DFT results

Pd5AuIn2 (space group I4/mmm)
functional: r2SCAN+SOC
calculated E$_g$: 0.00 eV

KCsH$_2$I$_4$ (space group I422, tetragonal)
functional: HSE06
calculated E$_g$: 4.61 eV

BiHgNa$_2$ (space group Cmcm, orthorhombic), on the lattice of Na2AuBi
functional: HISS
calculated E$_g$: 0.00 eV

Zn$_3$STe$_2$ (space group P6$_3$mc, hexagonal)
functional: PBE0-1/3
calculated E$_g$: 2.55 eV

Ni$_2$IrY$_3$ (space group P4/mmm, tetragonal)
functional: HSE06
calculated E$_g$: 0.00 eV

ordered Si$_{0.5}$Ge$_{0.5}$O$_2$ (space group Pnc2, orthorhombic)
functional: N12-SX
calculated E$_g$: 5.90 eV

ZnTiTa (space group P4/nmm)
functional: r2SCAN
calculated E$_g$: 0.00 eV

NbRhSn (space group F-43m)
functional: B1WC
calculated E$_g$: 1.46 eV

Ga$_2$In$_3$P$_2$Sb$_3$ (space group C2, monoclinic), +1.6% biaxial strain in the (010) plane, other dimensions held
functional: GW (G₀W₀@HSE06)
calculated E$_g$: 0.74 eV

CsZnSb (space group P-6m2)
functional: SCAN0
calculated E$_g$: 1.77 eV

BaAg2SiSe4 (space group I-42m)
functional: N12-SX
calculated E$_g$: 1.15 eV
experiment: band gap = 1.83 eV (tetragonal)

YZn5 (space group F-43m)
functional: r2SCAN+SOC
calculated E$_g$: 0.00 eV

pyrochlore Sc$_2$Si$_2$O$_7$ (space group Fd$\bar{3}$m, cubic), at 8 GPa
functional: DD-r2SCANH
calculated E$_g$: 6.86 eV

SrAgAs (space group P4/nmm, tetragonal)
functional: PBE0
calculated E$_g$: 0.87 eV

Al$_2$Ni$_3$PdHf$_2$ (space group P$\bar{4}$m2, tetragonal)
functional: HSE06
calculated E$_g$: 0.00 eV

B3PAsSb (space group Imm2), at 6 GPa
functional: B1WC
calculated E$_g$: 1.30 eV

Na$_6$TePo$_2$ (space group Immm, orthorhombic)
functional: LC-ωPBE
calculated E$_g$: 6.41 eV

CaIrO3-type MgGeO$_3$, +2% biaxial strain in the (010) plane
functional: rMS-RPBEl
calculated E$_g$: 2.60 eV
experiment: unstrained MgGeO3 (Pbca): optical gap = 5.68 eV (polycrystal, 295 K, diffuse reflectance)

Ga5AlAs2Sb4 (space group P3m1)
functional: HSE06
calculated E$_g$: 0.22 eV

TiSiC$_2$ (space group R3m, rhombohedral), +1% uniaxial strain along [0001], other dimensions held
functional: HSE06
calculated E$_g$: 2.04 eV

CaMgGa2 (space group Fm-3m)
functional: HSE06
calculated E$_g$: 0.00 eV

V$_2$Nb$_3$ (space group Fmmm, orthorhombic)
functional: HSE06
remark: doubtful: it relaxed to a cell whose proportions differ from the given one's by over 8%
calculated E$_g$: 0.00 eV

SrGaN (space group P4/nmm), -3% uniaxial strain along [100]
functional: HSE06
calculated E$_g$: 0.00 eV

Ba4RhAsBrCl (space group P2/m), +2% uniaxial strain along [010]
functional: PBEsol0
calculated E$_g$: 1.93 eV